Ga4P2SbAs (Cm), -1.2% biaxial strain in the (001) plane
functional: DFT-PBEsol
average volume per atom: 22 Å³ per atom

CrF6K3 (No. 225)
functional: DFT-PBEsol
average volume per atom: 16 Å³ per atom

ordered SnS0.25Se0.25Te0.5 (No. 10)
functional: PET-OMAD-S (machine-learned potential)
average volume per atom: 28 Å³ per atom

GeNa6Te (No. 187)
functional: DFT-PBE
average volume per atom: 30 Å³ per atom

rock-salt LiCl (Fm-3m), +2% biaxial strain in the (110) plane
functional: DFT (LDA)
average volume per atom: 16 Å³ per atom
experiment: unstrained LiCl (Fm-3m): volume = 17.00 Å³/atom (diffraction)

FeTe2 (No. 164)
functional: rev-vdW-DF2
remark: not the ground state
average volume per atom: 23 Å³ per atom
experiment: FeTe2 (Pnnm): volume = 21.44 Å³/atom (diffraction)

coesite (SiO2) (C2/c)
functional: rigid-ion Morse (force field)
average volume per atom: 12 Å³ per atom
experiment: volume = 11.39 Å³/atom (diffraction)

rock-salt BeSe
functional: PBEsol+D3
average volume per atom: 14 Å³ per atom